DFT results

Compound & Symmetry & lab value & Theory & Remark & ΔE$_{f}$ [eV/atom] \\
\hline
Sn$_{5}$Mg$_{3}$O$_{8}$ & Cmm2, no. 35 & - & SevenNet-0 (machine-learned potential) & doubtful: it includes the strain energy of another functional's geometry & -1.66 \\
digallium trisulfide (Ga$_{2}$S$_{3}$) & Cm, no. 8 & Ga2S3 (Cc): formation enthalpy = -516 kJ/mol, or -1.07 eV/atom (298 K, thermochemical tables) & SevenNet-l3i5+D3(BJ) (machine-learned potential) & - & -0.75 \\